At the HSE03 level, MgCd$_3$S$_3$Se [P3m1] (under 4 GPa pressure) shows a V/N of 24.1 A^3/atom.
According to PET-OMat-S (machine-learned potential), PdTe$_5$ [P-1] has a V/N of 29.7 A^3/atom.
According to DFT-r2SCAN, MgSc$_3$Ru$_2$ [P4/mmm] has a lattice constant a of 3.236 angstrom, a c lattice constant of 10.83 angstrom, a density of 5.289 g/cc and an average nearest-neighbor distance of 2.811 angstrom.
At the r²SCANh level, Ag$_2$ScGaSSe$_3$ [P1] shows a calculated direct band gap of 2.655 eV.
As measured, unstrained HfSiO4 (I41/amd) has a highest zone-centre phonon of 1018 cm⁻¹ (Raman spectroscopy). At the DFT-r2SCAN level, hafnon (HfSiO$_4$) (shear strain of +4.5% between the [110] and [001] directions) (remark: without LO-TO splitting) shows a highest-frequency Γ mode without LO–TO splitting of 1036 cm^-1.
According to DFT-r2SCAN, Mo$_2$Ge$_3$ [I4/mmm] has a density of states within about 0.2 eV of the Fermi energy of 0.580 states/eV per atom, a directionally averaged bare plasma frequency of 4.740 eV, an ab-plane unscreened plasma frequency of 4.636 eV, a Drude plasma frequency for light polarized along c of 4.943 eV, a direction-averaged ρλ of 11.66 10⁻¹⁶ Ω m² and an in-plane ρλ product of 10.58 10⁻¹⁶ Ω m².
At the PBEsol+D3(BJ) level, RbBeCl$_3$ [Cmc2$_1$] (uniaxial ε_[001] = +2.4%, ε$_⊥$ = 0) shows a calculated band gap E$_g$ of 5.20 eV.
According to DFT (LDA), Au$_3$B$_2$ [R-3c] has a density of states within about 0.2 eV of the Fermi energy of 0.262 states/eV per atom.